Computed values

GeSi2C2 (R3m), -0.8% biaxial strain in the (0001) plane
functional: GFN1-xTB (tight binding)
density of states within about 0.2 eV of the Fermi level: 0.146 states/eV per atom

zinc-blende MnN (F-43m), -2% biaxial strain in the (110) plane
functional: r2SCAN
lowest optical phonon at the zone centre (negative if imaginary): 521.2 cm⁻¹

Zn<sub>2</sub>SnO<sub>4</sub> (Pbam), +1% biaxial strain in the (001) plane
functional: r2SCAN
energy relative to the unstrained cell: 1.875 meV/atom
mean in-plane stress, positive in tension: 2.699 GPa

wurtzite AlN (P63mc), -1.6% biaxial strain in the (10-10) plane
functional: PBE
remark: without LO-TO splitting
highest zone-center phonon: 727 cm⁻¹
measured: AlN (F-43m): highest zone-centre phonon 646 cm⁻¹ (film, infrared spectroscopic ellipsometry)

Fe<sub>3</sub>Ge (Pm-3m)
functional: SCAN
volume: 12 Å³ per atom
measured: Fe3Ge (P63/mmc): volume 12.21 Å³/atom (diffraction)

ordered VTa<sub>0.5</sub>Nb<sub>0.5</sub>C<sub>2</sub> (C2/m)
functional: PET-OMat-S (machine-learned potential)
formation energy: -0.5 eV per atom

HfNb<sub>7</sub>N<sub>8</sub> (Cmmm)
functional: PET-OMAD-S (machine-learned potential)
lowest optical phonon at the zone centre (negative if imaginary): -204.3 cm⁻¹

CdZn3Se2Te2 (Pm), at 1.5 GPa
functional: HSE06@PBE
computed smallest direct gap: 1.509 eV

CsCNS (Pnma), -1% biaxial strain in the (001) plane
functional: PBE+D3(BJ)
electron effective mass: 0.92 electron masses

ZrSn<sub>3</sub>S<sub>8</sub> (Pm)
functional: HSE06
computed band gap: 1.0 eV

ordered Hf<sub>0.5</sub>Zr<sub>0.5</sub>GeO<sub>4</sub> (I-4), -1% uniaxial strain along [110]
functional: PBE
computed smallest direct gap: 4.059 eV

RuCo<sub>5</sub>Ni (Cm)
functional: vdW-DF-cx
density of states within about 0.2 eV of the Fermi level: 1.486 states/eV per atom
spin polarisation near the Fermi level: -35.84 %
largest spin moment on one atom: 1.675 μB

As2O5 (Fdd2), on the lattice of P2O5
functional: mBJ
computed smallest direct gap: 4.012 eV

Ga2AlPAs2 (I-4m2)
functional: PBEsol
lattice constant a: 3.956 Å
lattice constant c: 16.77 Å
density: 4.395 g/cm³
mean distance to the nearest neighbour: 2.412 Å
shortest distance from As to its first shell of neighbours: 2.442 Å
longest distance from As to its first shell of neighbours: 2.444 Å

Mo (Im-3m)
functional: PBE
bulk modulus: 259 GPa
measured: bulk modulus 262.6 GPa (298 K, ultrasonic pulse superposition)

TiMoN<sub>2</sub> (P3m1)
functional: PBE
volume: 10 Å³ per atom

Fe7Co4Ni3 (P4/mmm)
functional: PBE
density of states within about 0.4 eV of the Fermi level: 1.046 states/eV per atom
spin polarisation near the Fermi level: -69.66 %
largest spin moment on one atom: 2.705 μB

Al<sub>5</sub>BN<sub>3</sub>As<sub>3</sub> (Cm), at 3 GPa
functional: LDA
remark: doubtful
density of states within about 0.4 eV of the Fermi level: 0.146 states/eV per atom

CrTi6C4Al (P-6m2)
functional: PET-OMat-S (machine-learned potential)
remark: without LO-TO splitting
highest zone-center phonon: 673 cm⁻¹

Cu<sub>2</sub>CdTiSe<sub>4</sub> (I-42m)
functional: PBE
computed smallest direct gap: 0.611 eV

Pt3Zn3Sn2 (Pm)
functional: PBE
density of states within about 0.2 eV of the Fermi level: 0.411 states/eV per atom

SnSiO4 (F-43m)
functional: HSE03
computed smallest direct gap: 4.540 eV

Ta3Co8Al (C2/m)
functional: EAM (force field)
shear modulus (Hill average): 63.66 GPa
Young's modulus (Hill average): 173.2 GPa
Poisson's ratio (Hill average): 0.360
longitudinal speed of sound in a polycrystal: 5.059 km/s
transverse speed of sound in a polycrystal: 2.364 km/s
elastic Debye temperature: 340.1 K

LiCuIBr (R3m)
functional: LDA
remark: doubtful
hole mass (harmonic mean over directions): 0.782 m_e